Task: estimate the RPBE result for L12-ordered Fe3Pt.
Answer: volume 13 A^3/atom
Measurements on Fe3Pt (Pm-3m) find a volume of 12.97 Å³/atom (diffraction).

Task: estimate the optB86b-vdW result for AgTaO3 (R3c).
Answer: volume 12 A^3/atom
Measurements on it find a volume of 12.10 Å³/atom (diffraction).

Task: estimate the optB88-vdW result for szomolnokite (FeSO4·H2O) (C2/c).
Answer: formation energy from the elements -1.3 eV per atom
Measurements on FeSO4·H2O (C2/c) find a formation enthalpy of -297.3 kcal/mol for FeSO4(H2O), or -1.432 eV/atom (szomolnokite).

Task: estimate the revPBE+D3 result for dipotassium dimolybdate (P-1).
Answer: formation energy from the elements -2.0 eV per atom

Q: What does r2SCAN-L give for Tl2Hg3Te4 (C2/c)?
A: The computed bandgap energy is 1.0 eV.
Measurements on it find an optical gap of 0.9 eV (at an unstated temperature).

Task: estimate the r2SCAN0 result for chalcopyrite copper aluminum sulfide.
Answer: computed bandgap energy 4.1 eV
As measured, it has a band gap of 3.45 eV.

Q: What does DFT-LDA give for rock salt samarium monosulphide (Fm-3m) (4f electrons in the valence)?
A: The isotropic shear modulus is 51.2 GPa, the Young's modulus (isotropic average) is 124 GPa, the isotropic Poisson's ratio is 0.216, the elastic constant C11 is 201 GPa, the elastic constant C12 is 8.8 GPa and the elastic constant C13 is 8.8 GPa.
When SmS (Fm-3m) is measured, the shear modulus is 36.5 GPa (NaCl type, polycrystal), the Young's modulus is 83 GPa (piezoelectric ultrasonic composite oscillator), the Poisson's ratio is 0.208 (NaCl type, polycrystal), the C11 is 120 GPa (cubic) and the C12 is 11.2 GPa.

Q: What does PBE0 give for europium(II) tungstate (I4_1/a)?
A: The computed bandgap energy is 3.0 eV.

Q: What does r2SCAN meta-GGA give for dirhenium heptoxide (P2_12_12_1)?
A: The atomisation energy per atom is 5.53 eV per atom.
Measurements on it find a cohesive energy of 5.2299 eV per atom (rhombic, 0 K).

Task: estimate the vdW-DF-cx result for C15 Ir2Lu.
Answer: formation energy from the elements -0.8 eV per atom

Q: What does r2SCAN, corrected for spin-orbit coupling give for zinc indium telluride (I-4)?
A: The formation energy from the elements is -0.5 eV per atom.

Q: What does HSEsol give for Ba3MgNb2O9 (P-3m1)?
A: The low-frequency dielectric constant is 35.
Measurements on it find a static permittivity of 32 (perovskite, ceramic, 2 mol% Mn added, at 9.9 GHz).